Calculations on tantalum ruthenium germanide (TaRuGe) (space group Pnma, No. 62) with DFT-r2SCAN yield an atomic volume of 15.3 Å3/atom.

Calculations on lithium silver oxide (LiAgO) (space group I4/mmm, No. 139) with r²SCAN+rVV10 yield an atomic volume of 13.0 Å3/atom.

Calculations on rubidium diuranate (space group C2/m, No. 12) with DFT-r2SCAN yield an atomic volume of 18.7 Å3/atom. In experiments on Rb2U2O7 (P21/c), the volume is 17.53 Å³/atom (diffraction).

Calculations on cesium manganese arsenide (CsMnAs) (space group P4/nmm, No. 129) with r²SCAN+rVV10 yield an atomic volume of 28.2 Å3/atom.

Calculations on ordered Mg0.5Zn0.5Rh2Bi (space group P4/mmm, No. 123) with DFT-r2SCAN yield an atomic volume of 16.5 Å3/atom.

Calculations on intermetallic CsPt2Al2 (space group I4/mmm, No. 139) with r²SCAN+rVV10 yield an atomic volume of 25.1 Å3/atom.

Calculations on intermetallic ScHf3Cd4 (space group I4/mmm, No. 139) with DFT-r2SCAN yield an atomic volume of 21.0 Å3/atom.

Calculations on Cs3Bi (space group Fm-3m) with DFT-r2SCAN yield an atomic volume of 51.8 Å3/atom.